Calculated properties

We ran r2SCAN+rVV10 on Sr7Au5 (C2/m) and found that its magnetic moment is 0.00 μB per atom.
When CuSb (P6_3/mmc) is calculated with r2SCAN+rVV10, the magnetic moment is 0.00 μB per atom.
When Si2Se (Cmcm) is calculated with HSE06+D3, the magnetic moment is 0.00 μB per atom.
We ran r2SCAN+rVV10 on La2Pd2O7(211) (Fd-3m) and found that its workfunction is 4.99 eV.
We ran r²SCAN on smithite (AgAsS2) and found that its ρ_calc is 4.78 g/cm^3, its E_hull (compound itself excluded from the hull) is 11 meV/atom and its cohesive energy of the solid is 3.08 eV/atom. As measured, it has a density of 4.88 g/cm³ (smithite, directly measured on mineral).
When LaSnSbO6 (P312) is calculated with r²SCAN, the electronic dielectric permittivity εel (r2SCAN meta-GGA) is 3.69.
When Mg2In2Te5 (C2) (temperature: 300) is calculated with r2SCAN+rVV10, the largest principal value of the r2SCAN BTE lattice thermal conductivity tensor at 300 K is 3.31 W/m-K, the directionally averaged lattice thermal conductivity κl at 300 K for a monoisotopic composition (Peierls–Boltzmann equation, r2SCAN) is 2.64 W/m-K, the r2SCAN BTE 4ph share of heat-carrying phonon scattering at T = 300 K is 10.2 %, the phonon MFP at 50% of cumulative κL at 300 K from the Boltzmann transport equation with r2SCAN is 67.1 nm, the κ_lat along the a axis at 300 K from the phonon Boltzmann equation in r2SCAN is 3.15 W/m-K and the BTE-calculated b-direction phonon thermal conductivity κph at 300 K in r2SCAN is 2.31 W/m-K.
When Hf4InC2 (Cmcm) is calculated with r²SCAN, the magnetic moment is 0.00 μB per atom.
When ZrOTe (P4/nmm) is calculated with r²SCAN, the formation enthalpy is -2.37 eV/atom.
We ran r²SCAN on Li2PdGa (F-43m) and found that its cell volume per atom is 13.8 A^3/atom.
When BaMgCoN2 (C2/m) (temperature: 300, mass of: Mg, mass: 63.0) is calculated with Boltzmann equation in r2SCAN, with Mg's mass set to 63, the mean phonon Γ/ω at 300 K (r2SCAN BTE, atomic mass of one species altered) is 2.51 %, the relative coherence contribution to the lattice thermal conductivity at 300 K (BTE, r2SCAN, one element's mass changed) is 2.84 %, the relative weight of four-phonon processes in the scattering of heat-conducting phonons at 300 K after changing the mass of one atomic species (r2SCAN Boltzmann transport) is 5.2 % and the phonon mean free path at 50% cumulative lattice thermal conductivity at 300 K (BTE, r2SCAN, one element's mass changed) is 46.2 nm.
We ran r²SCAN on NdMgGa (P-62m) and found that its cell volume per atom is 24.2 A^3/atom. Measurements on it find a volume of 24.05 Å³/atom (diffraction).
When Y6WO12 (R-3) is calculated with r²SCAN, the electronic dielectric permittivity εel (r2SCAN meta-GGA) is 4.22.
When MoTe2 (R3m) is calculated with HSE06+D3, the calculated direct band gap is 1.66 eV, the calculated Eg (with SOC) is 0.88 eV, the ρ_calc is 8.43 g/cm^3 and the E_hull (compound itself excluded from the hull) is 8 meV/atom. In experiments on MoTe2 (2H, P63/mmc), the band gap is 1.0 eV (bulk, indirect). In experiments on MoTe2 (P63/mmc), the smallest direct gap is 1.06 eV (roughly, as the A exciton's energy, at an unstated temperature, by spectroscopic ellipsometry, on exfoliated multilayer flakes) and the density is 7.7 g/cm³.
We ran Boltzmann equation in r2SCAN on Zn3Se2S (Cc) and found that its highest-to-lowest directional ratio of lattice thermal conductivity κl at 300 K obtained by solving the BTE with r2SCAN force constants is 1.14, its r2SCAN BTE phonon thermal conductivity κph in the direction of poorest heat conduction at 300 K is 13.82 W/m-K, its average phonon broadening relative to mode frequency at 300 K from the BTE with the r2SCAN functional is 1.22 %, its mean κ_lat at T = 300 K obtained by solving the phonon Boltzmann equation with r2SCAN force constants is 14.69 W/m-K and its mean phonon thermal conductivity κph at 300 K and 20 nm grain size calculated with the r2SCAN functional is 2.87 W/m-K.
We ran r²SCAN on Ta2WRu (Fm-3m) and found that its modulus of elasticity in shear is 130 GPa and its Young's modulus E is 335 GPa.
We ran HSE06 on Ca6SiO8 (Fm-3m) and found that its calculated VBM–CBM gap is 4.35 eV.
When Zr3AuS (Cmcm) (temperature: 300) is calculated with Boltzmann equation in PBEsol (remark: without scattering by electrons; metallic, and in good metals electrons carry most of the heat; the lattice part leaves out scattering by electrons, so may be too high), the mean κL at 300 K (BTE, PBEsol) is 3.83 W/m-K, the smallest eigenvalue of κ_lat (PBEsol, phonon BTE, T = 300 K) is 2.43 W/m-K and the ratio of κph in the most conductive direction to that in the least conductive (300 K, Boltzmann equation, PBEsol) is 2.10.
When Mg4TeSe2S (P-4m2) is calculated with r2SCANh, the high-frequency dielectric constant is 4.28, the min. optical phonon freq. (Γ point) is 55 1/cm and the wavenumber of the highest vibrational mode at the Brillouin zone center with TO–LO splitting is 366 1/cm.
When Ga2GeSe (P-4m2) is calculated with r2SCAN+rVV10, the bulk modulus B0 is 62 GPa.
When Sr2Ca(BO3)2(11-2) (C2/m) is calculated with r²SCAN, the surface energy per unit area is 0.54 J/m^2.
When AgZnInSe3 (I-42d) is calculated with DD-r2SCANH with spin-orbit coupling, the DD-r²SCANH direct–fundamental gap difference Eg,dir − Eg is 0.00 eV.
When CaGaSn(10-14) (P6_3/mmc) is calculated with r²SCAN, the workfunction is 4.05 eV.
When GaAlSb2 (R3m) is calculated with HSE06, the frequency of the highest optical mode at Γ calculated with the HSE06 hybrid functional, neglecting LO–TO splitting is 324 1/cm, the HSE06-calculated scattering efficiency S of the strongest Raman band in the 150–450 cm⁻¹ region is 3421.8 10⁻⁹ per cm and steradian, the total Raman scattering efficiency in the 150–450 cm⁻¹ range (HSE06, LO modes excluded) is 6962.3 10⁻⁹ per cm and steradian, the integrated intensity of the strongest Raman peak between 150 and 450 cm⁻¹ relative to the whole spectrum (HSE06) is 48 % and the Raman shift of the strongest line from 150 to 450 cm⁻¹ calculated with HSE06 is 218 1/cm.
We ran r2SCANh on SrThN2 (R-3m) (remark: without LO-TO splitting) and found that its top zone-centre optical mode is 509 1/cm.
When VFe (Fd-3m) is calculated with r²SCAN, the cell volume per atom is 12.2 A^3/atom. In the lab, VFe (Pm-3m) shows a volume of 12.32 Å³/atom (diffraction).
We ran HSE06 on BaCa2UN4 (Fmm2) and found that its calculated VBM–CBM gap is 2.24 eV.
When Sr2Al2O5 (Pbca) is calculated with r²SCAN, the formation enthalpy is -3.24 eV/atom.
When SrV2(PO4)2F2 (P1) is calculated with r2SCAN+U (remark: the magnetic order is undecided), the maximum magnetic moment on an individual atom is 1.55 μ_B, the spontaneous magnetization is 0.25 T and the magnetic energy difference ΔE = E_other − EFM (lowest-energy other order) is 1 meV per magnetic atom.
We ran derived from displacements and Berry phases for the dielectric response (r2SCAN) on LiLa2FeO6 (R-3) and found that its wavenumber of the lowest infrared-active vibration is 139 1/cm.
We ran r²SCAN on Sr3Al2Si2 (Immm) and found that its magnetic moment is 0.00 μB per atom.
We ran HSE06 on MgV4O10 (P-1) and found that its formation enthalpy is -2.55 eV/atom.